Calculated properties

According to HSE06, orthorhombic CsPrCdTe3 (cesium praseodymium cadmium telluride) [No. 63] (remark: 4f levels left out) has a theoretical band gap of 2.2 eV.

According to HSE06, orthorhombic TiTaN3 (titanium tantalum nitride) [No. 62] has a theoretical band gap of 1.7 eV.

According to HSE06, thortveitite-type Mg2O7P2 has a theoretical band gap of 7.5 eV.

According to r2SCAN, trigonal BaCd2P2 (barium cadmium phosphide) [No. 164] has a theoretical band gap of 1.1 eV. In the lab, it shows a band gap of 1.46 eV (powder, photoluminescence).

At the PBE level, Tl2PdPtF6 [Fm-3m] shows a theoretical band gap of 0.0 eV.

According to r2SCAN, Li2IrO4 [P2/c] has a theoretical band gap of 0.7 eV.

At the r2SCAN level, orthorhombic ZrRhP (zirconium rhodium phosphide) [No. 62] shows a theoretical band gap of 0.0 eV.

At the r2SCAN+U level, monoclinic Cs4FeCr2F12 (cesium iron chromium fluoride) [No. 12] shows a theoretical band gap of 3.2 eV.

At the HSE06 level, trigonal Al2O7Rb2Sb2 [No. 164] shows a theoretical band gap of 4.6 eV.

According to r2SCAN+rVV10, triclinic CrO6Si2Sr [No. 2] has a theoretical band gap of 2.7 eV.

According to HSE06, hexagonal LaZn3As3 (lanthanum zinc arsenide) [No. 194] has a theoretical band gap of 0.6 eV.

According to r2SCAN+rVV10, Cs2HgTe4 [I-42d] has a theoretical band gap of 1.0 eV.